{"formula": "HgTa₂₈Te₄Se₄", "sg": "P4mm", "xc": "r2SCAN+rVV10", "elongation of the equilibrium shape": 1, "flatness of the equilibrium shape": 10.06, "share of the equilibrium shape on its main form of face [%]": 84, "mean surface energy of the equilibrium shape [J/m²]": 0.42, "sphericity of the equilibrium shape": 0.44}
{"formula": "Mg₄SrBaN₄", "sg": "P3̄m1", "xc": "r2SCAN+rVV10", "formation energy [eV per atom]": -0.87}
{"formula": "CaSr₂Li₄Ge₂N₆", "sg": "Cm", "case": "site: Sr", "xc": "an estimate of Ce³⁺'s light (PBEsol ΔSCF and a learned potential's force constants, scaled to measurement)", "estimated energy of Ce³⁺'s 5d-4f emission [eV]": 2.11}
{"formula": "Ca3Sn2As2Se2", "sg": "P-3m1", "xc": "r2SCAN+rVV10", "shear modulus [GPa]": 37, "Young's modulus [GPa]": 90}
{"formula": "Pt₆ZrSc (0001) surface", "sg": "P6₃/mmc", "xc": "the study of adsorption in BEEF-vdW (on RPBE's structures)", "spread of the adsorption energy of H over BEEF-vdW's ensemble [eV]": 0.13, "spread of the adsorption energy of CO over BEEF-vdW's ensemble [eV]": 0.33, "spread of the adsorption energy of H less that of CO over BEEF-vdW's ensemble [eV]": 0.21}
{"formula": "AuGd₁₅Ca₈O₃₂", "sg": "Cm", "xc": "r2SCAN", "formation energy [eV per atom]": -3.30}
{"formula": "HgCd3Zn2Te2Se4", "sg": "P-4m2", "xc": "r2SCAN+rVV10", "density [g/cm³]": 6.06, "energy above competing phases [meV/atom]": 35, "cohesive energy [eV/atom]": 2.57}
{"formula": "CaNiSi", "sg": "P21/c", "xc": "r2SCAN", "formation energy [eV per atom]": -0.60}